We ran r²SCAN on orthorhombic CaNbO3 and found that its V/N is 12.2 Å^3/atom. We ran r²SCAN on the Cs-Na-Y-Bi compound CsNa2YBi2 (#1) and found that its V/N is 40.5 Å^3/atom. When Pt2O3 (platinum(III) oxide) (#66) is calculated with r²SCAN, the V/N is 12.9 Å^3/atom. We ran r²SCAN on ordered Mg0.5Zn2.5Ir (#123) and found that its V/N is 13.9 Å^3/atom. When the molybdenum nickel phosphide Mo5NiP2 (#46) is calculated with r2SCAN+rVV10, the V/N is 13.7 Å^3/atom. When Sr3La2As4 (C2/m) is calculated with r²SCAN, the V/N is 32.3 Å^3/atom. When the titanium iridium oxide TiIr2O6 (#12) is calculated with r²SCAN, the V/N is 10.5 Å^3/atom. When the nickel titanium niobium nitride NiTi2NbN5 (#187) is calculated with r²SCAN, the V/N is 11.1 Å^3/atom. When the scandium indium nitride Sc2In2N3 (#164) (spin-paired calculation) is calculated with r²SCAN, the V/N is 13.9 Å^3/atom. When LuYMn4 (I-4m2) is calculated with GGA-PBEsol, the V/N is 15.4 Å^3/atom. When MgTe (magnesium telluride) (#129) is calculated with r2SCAN+rVV10, the V/N is 31.4 Å^3/atom. In the lab, MgTe (P63mc) shows a volume of 32.42 Å³/atom (diffraction). When the yttrium iron aluminum carbide YFe2AlC (#63) (spin-paired calculation) is calculated with r²SCAN, the V/N is 13.8 Å^3/atom. We ran r²SCAN on the Ca-Ru compound Ca3Ru (#166) and found that its V/N is 35.9 Å^3/atom. We ran r²SCAN on Pd3H2 (R-3c) and found that its V/N is 10.1 Å^3/atom. We ran r2SCAN+rVV10 on CaBi(PO4)Cl2 (P21) and found that its V/N is 17.6 Å^3/atom. When the cobalt aluminum telluride Co5Al2Te3 (#156) is calculated with r2SCAN+rVV10, the V/N is 17.6 Å^3/atom. When the La-Au-Al compound LaAu3Al4 (#123) is calculated with r²SCAN, the V/N is 19.9 Å^3/atom. We ran r2SCAN+U on the iron rhodium oxide FeRhO3 (#160) and found that its V/N is 10.7 Å^3/atom. When the tin germanide SnGe2 (#44) is calculated with r²SCAN, the V/N is 26.7 Å^3/atom. When CaZr5C3 (P-1) is calculated with r²SCAN, the V/N is 19.8 Å^3/atom. When Pb3Ti2O7 (I4/mmm) is calculated with r²SCAN, the V/N is 13.3 Å^3/atom. We ran r2SCAN+rVV10 on the tin tantalum oxide Sn2TaO6 (#14) and found that its V/N is 12.4 Å^3/atom. We ran r²SCAN on O1-nickel dioxide (#164) and found that its V/N is 10.2 Å^3/atom. When Ge3As6S (#12) is calculated with r2SCAN+rVV10, the V/N is 24.4 Å^3/atom.